formula, space group, case, theory, remark, result, lab value
Ca2LaGaCu2Se6, Pm, -, hybrid DFT (HSE06), -, computed E_g (direct) 0.808 eV, -
Al3Ga3S6TeSe2, Cm, biaxially strained by +3% in the (001) plane, TASK, -, computed E_g (direct) 1.688 eV, -
CaCoF6, R-3m, -, LDA+U, -, magnetic moment 0.63 Bohr magnetons per atom, -
ZnSiSbP, I212121, at the lattice parameters of ZnSiSbAs, DFT-PBEsol, -, Hill shear modulus 37.04 GPa; polycrystalline Young's modulus (Hill) 89.51 GPa; Poisson's ratio from the Hill-averaged bulk and shear moduli 0.208; longitudinal acoustic velocity (polycrystalline average) 4.878 km s⁻¹; v_t (polycrystal) 2.961 km s⁻¹, -
ordered Mg0.4Cd0.6S, I-4m2, -, BLYP, -, mean atomic volume 26.0 Å3/atom, -
Cd3SeTe2, I-4m2, -, DFT-PBEsol, -, mean atomic volume 32.1 Å3/atom, -
SnWO5, C2, under uniaxial strain of +3% in the [010] direction, DFT (LDA), -, hole effective mass m_h* harmonically averaged over directions 3.062 m_0, -
SrInAs, P-6m2, -, PET-OMAD-S (machine-learned potential), doubtful: the cell is unstable against strain in DFT, c11 54.01 GPa; c12 73.24 GPa; c13 17.36 GPa; c33 48.70 GPa; c44 18.79 GPa, -
Ruddlesden–Popper Sr3Ti2O7, I4/mmm, "-4.5% biaxial strain in the (110) plane, other dimensions held", DFT (r2SCAN), -, electron effective mass m* 0.59 m_0, -
UIrGa5, P4/mmm, "+1.5% uniaxial strain along [100], other dimensions held", DFT-PBEsol, -, DOS near E_F (about ±0.2 eV) 0.600 states/eV per atom; energy relative to the unstrained structure 2.975 meV/atom; applied uniaxial stress (σ > 0 for tension) 3.566 GPa, -
CO2, Pbcn, at p = 1.5 GPa, DFT (LDA), -, mean atomic volume 11.0 Å3/atom, "CO2 (Pa-3) at ambient pressure: volume = 14.82 Å³/atom (150 K, diffraction)"
C22H14, P-1, at 1 GPa, SevenNet-0+D3(BJ) (machine-learned potential), -, mean atomic volume 8.4 Å3/atom, "C22H14 (P-1) at ambient pressure: volume = 9.52 Å³/atom (293 K, diffraction)"